HSE06@PBE gives Cs$_{2}$SiP$_{2}$ [Ibam] (uniaxial strain ε = -1.5% along [010]) a theoretical direct band gap of 2.325 eV. PBEsol predicts that double perovskite Ba$_{2}$NaReO$_{6}$ has a theoretical direct band gap of 2.069 eV. PBEsol+D3(BJ) gives Al2Ga6Te3Se3S2 [Pm] (at 4.5 GPa) a theoretical direct band gap of 0.605 eV. In experiments on LaCl3 (P63/m) at ambient pressure, the optical gap is 6.53 eV (10 K, luminescence excitation spectrum). PBEsol predicts that hexagonal lanthanum chloride (under an applied pressure of 8 GPa) has a theoretical direct band gap of 3.935 eV. Experimentally, ZrO2 (tetragonal, P42/nmc) has a smallest direct gap of 5.87 eV (film, nanostructure, 5 nm layers in Al2O3 nanolaminate, Al2O3 absorption subtracted, optical transmission and reflection). GW (G0W0 from PBE) predicts that ZrO$_{2}$ (zirconia) [P4$_{2}$/nmc] (uniaxial strain ε = +2.4% along [001]) has a theoretical direct band gap of 5.691 eV. PW91 predicts that ordered Ge$_{0.9}$Si$_{0.1}$ [R3m] (uniaxial strain ε = -1% along [11$\bar{2}$0]) has a theoretical direct band gap of 0.353 eV. PBE0@PBE predicts that GeF$_{2}$ (germanium difluoride) [P4$_{2}$/mnm] has a theoretical direct band gap of 4.939 eV. LDA predicts that ordered In$_{0.5}$Ga$_{0.5}$P$_{0.5}$As$_{0.5}$ [P$\bar{4}$m2] (biaxial ε$_{∥}$ = +0.75%, (001) plane) has a theoretical direct band gap of 0.299 eV. SCAN predicts that ordered In$_{0.5}$Ga$_{0.25}$Al$_{0.25}$N [P3m1] (under an applied pressure of 6 GPa) has a theoretical direct band gap of 0.966 eV. GW (G0W0 from PBE) gives ordered Sn$_{0.5}$Si$_{0.5}$O$_{2}$ [Cmmm] a theoretical direct band gap of 4.064 eV. HSE06@PBE predicts that ordered In$_{0.375}$Ga$_{0.25}$Al$_{0.375}$N [P3m1] has a theoretical direct band gap of 1.511 eV. r2SCAN gives wurtzite-derived zinc silicon nitride (under an applied pressure of 10 GPa) a theoretical direct band gap of 4.500 eV.